- 2Ha-TaSe₂: r2SCAN, from the optical spectrum intraband plasma energy ħω_p 2.80 eV [measured: plasma energy = 0.746 eV (single crystal, along c, polarised reflectivity)]
- RaSr₃Zr₄O₁₂ (radium strontium zirconium oxide) (I4mm, tetragonal): r2SCANh calculated band gap including spin-orbit coupling 4.67 eV, theoretical density 6.05 g/cm3, energy relative to competing phases 36 meV/atom
- Tl₂ThTe₃ (thallium thorium telluride) (C2/m, monoclinic): HSE06 hybrid DFT calculated minimum direct band gap 2.18 eV
- Sc₂TiO₅ (scandium titanium oxide) (Pnma, orthorhombic): r2SCAN with the gap of HSE06, with independent particles thin-film extinction coefficient (k) at λ = 532 nm 0.00, film refractive index at 532 nm 2.19
- Cu₂Al₆O₅(BO₃)₄ (Cm, monoclinic): r2SCAN+U (remark: without scattering by spins) r2SCAN+U phonon thermal conductivity in the a direction at 300 K from Boltzmann transport theory 3.60 W m⁻¹ K⁻¹, κ_lat,b (300 K, BTE, r²SCAN+U) 4.61 W m⁻¹ K⁻¹, κph ∥ c (300 K, BTE, r2SCAN with Hubbard U) 3.88 W m⁻¹ K⁻¹, phonon thermal conductivity κph in the direction where it is highest, from the Boltzmann equation with r2SCAN+U at 300 K 4.61 W m⁻¹ K⁻¹, average κL at 300 K without isotope scattering (r2SCAN+U, phonon BTE) 4.22 W m⁻¹ K⁻¹
- Mg₂PN₃ (Cmc2₁, orthorhombic): r2SCAN+rVV10 bulk modulus B 164 GPa
- Tl₂PdF₆ (thallium palladium fluoride) (Fm-3m, cubic): r2SCAN+rVV10 atomic volume 16.6 Å^3/atom
- Al₂SiTe (I-42d, tetragonal): an independent-particle absorption spectrum (r2SCAN, shifted to HSE06's gap) calculated absorption onset relative to the band gap 0.98 eV, Δn at 589 nm 0.005, optical constant n at 589 nm 3.48
- cristobalite-type BAsO₄: PBEsol, with HSE06's band energies acoustic-mode share of the resistance to electron transport, to the nearest 5 percent 15 %, electron momentum relaxation time 30 fs, electron mobility μe along the most favorable axis, from full electron–phonon matrix elements 83 cm²/(V s), absolute value of the Seebeck coefficient S at n = 10¹⁸ cm⁻³ (n-type, same model) 390 uV/K, m*_DOS (electrons, HSE06 bands) 0.64 mₑ, electron mobility perpendicular to the c axis in a tetragonal, trigonal or hexagonal crystal 81 cm²/(V s)
- InZr₄S₈ (indium zirconium sulfide) (R-3m, rhombohedral): r2SCAN, for the best-conducting or the mean polarisation lowest plasmon energy for the electric field along the most conductive direction or averaged over directions 0.89 eV
- Hf2Te3 (P63/mmc): r2SCAN+rVV10 current spin polarisation (positive for majority spin) 0.00 %, RMS Fermi velocity vF,rms 3.69 10⁵ m/s, smallest principal value of the plasma frequency tensor 0.18 eV, product of bulk resistivity and electron mean free path 80.8 10⁻¹⁶ Ω m², ρλ along the best axis 54.1 10⁻¹⁶ Ω m², plasma frequency along the a axis 1.92 eV
- intermetallic BaAu₃Cd₂ (Cmcm, orthorhombic): r2SCAN meta-GGA net spin moment 0.00 μ_B/atom
- PrRhGe₃ (praseodymium rhodium germanide) (I4mm, tetragonal): r2SCAN meta-GGA minimum Grüneisen parameter of zone-center modes above 50 cm⁻¹ 0.67, mode Grüneisen parameter γi for the highest zone-centre optical mode 1.64, pressure coefficient of the highest zone-center phonon frequency 3.97 cm⁻¹ per GPa, highest zone-centre vibrational wavenumber excluding the longitudinal-optical (LO) shift 260 1/cm, Raman pressure coefficient ∂ω/∂p (highest-frequency Raman line) 3.97 cm⁻¹ per GPa, bulk modulus K under hydrostatic loading 108 GPa
- B2 YMg: r2SCAN meta-GGA bulk modulus B 44 GPa [measured: bulk modulus = 42 GPa (Voigt average from measured stiffnesses)]
- intermetallic Ta₂WOs (Fm-3m, cubic): r2SCAN meta-GGA theoretical density 18.73 g/cm3, energy relative to competing phases -39 meV/atom, E_coh 8.35 eV/atom, density of states at the Fermi level 0.23 per eV per atom
- arsenopyrite-type RuSbTe (P21/c): strained cells' stresses (r2SCAN+rVV10) longitudinal elastic stiffness given to AMSET 226 GPa
- orthorhombic Co₂P: r2SCAN meta-GGA net spin moment 0.00 μ_B/atom
- Ac3SnSe2 (C2/c), (10-1) surface: r2SCAN+rVV10 surface energy 0.68 J/m²
- intermetallic NaIrIn₅ (P4/mmm, tetragonal): r2SCAN meta-GGA net spin moment 0.00 μ_B/atom
- BaSiP₂ (C2/c, monoclinic): AMSET without the carriers' screening of phonons (r2SCAN's bands fitted to HSE06's, with spin-orbit coupling) AMSET hole drift mobility at T = 600 K 1 cm²/(V s), AMSET power factor S²σ at optimal hole doping at 600 K 4.0 μW/(cm K²), AMSET thermopower at 600 K for 10¹⁹ cm⁻³ hole doping 556 uV/K, ZT_max (p-type, T = 600 K, κph assumed) 0.21, AMSET-calculated p-type mobility at 600 K along the axis with the second-highest mobility 1 cm²/(V s), Fröhlich scattering rate for holes in the pristine material at 600 K 594.4 per ps
- Sr3MoN4 (C2/c): Boltzmann equation in r2SCAN wave-like tunneling fraction of the lattice thermal conductivity at 300 K from the Boltzmann transport equation with r2SCAN 22.00 %, κL,max/κL,min at 300 K (r2SCAN, BTE) 1.28, minimum principal component of κph(300 K) from the BTE at the r²SCAN level 1.63 W m⁻¹ K⁻¹, mean phonon Γ/ω at 300 K (r2SCAN BTE) 2.80 %, Tr(κL)/3 at 300 K from DFT (r2SCAN) and the Boltzmann transport equation 1.79 W m⁻¹ K⁻¹, r²SCAN κl,avg at T = 300 K and grain size d = 20 nm 1 W m⁻¹ K⁻¹
- intermetallic Ti₂Co₃Sn₂ (R3m, rhombohedral), j: 0.1, double counting: fixed, bands: r2scan, kelvin: 600, wavelength: 5000: r2SCAN+DMFT at 600 K with J = 0.1 eV and a fixed double counting, paramagnetic, from the conductivity under 0.5 eV DMFT plasma energy from the partial conductivity sum rule with a cutoff of 0.5 eV 2.02 eV
- Y₄Al₄O₁₁ (yttrium aluminum oxide) (P1, triclinic): Boltzmann equation in r2SCAN wave-like tunneling fraction of the lattice thermal conductivity at 300 K from the Boltzmann transport equation with r2SCAN 7.35 %, κL,max/κL,min at 300 K (r2SCAN, BTE) 1.41, minimum principal component of κph(300 K) from the BTE at the r²SCAN level 7.39 W m⁻¹ K⁻¹, mean phonon Γ/ω at 300 K (r2SCAN BTE) 1.70 %, Tr(κL)/3 at 300 K from DFT (r2SCAN) and the Boltzmann transport equation 9.07 W m⁻¹ K⁻¹, r²SCAN κl,avg at T = 300 K and grain size d = 20 nm 3.11 W m⁻¹ K⁻¹
- Ag2ZnSnS4 (I-42m): r2SCAN meta-GGA ε∞ 6.93
- AuSbAs (P2₁3, cubic): r2SCAN+rVV10 modulus of rigidity 34 GPa, E-modulus 90 GPa
- NaMgVO₄ (sodium magnesium vanadium oxide) (Cmcm, orthorhombic): r2SCAN+U atomic volume 11.9 Å^3/atom
- AgMg2InS4 (Pmn21): TASK calculated difference between the minimum direct gap and the fundamental gap with the TASK functional 0.00 eV
- intermetallic Hf₂Cd(001) slab (I4/mmm, tetragonal): r2SCAN meta-GGA surface energy 1.48 J/m²
- Ti4GeC3 (P63/mmc): r2SCAN meta-GGA theoretical density 5.31 g/cm3, energy relative to competing phases -3 meV/atom, E_coh 6.64 eV/atom, density of states at the Fermi level 0.30 per eV per atom
- intermetallic Y₃NiSn₂(101) slab (Pnma, orthorhombic): r2SCAN+rVV10 work function φ 3.19 eV
- Zn2GeO4 (R-3), gap: own, wavelength: 589, thickness: 500: r2SCAN with independent particles and r2SCAN's gap, at long wavelengths static refractive index in the independent-particle approximation 1.83, long-wavelength birefringence in the independent-particle approximation 0.027 [measured: refractive index = 1.769 (at 589 nm, middle principal value)]
- intermetallic ZrAl₂ (Cmmm, orthorhombic): r2SCAN meta-GGA bulk resistivity at room temperature 15.6 uOhm cm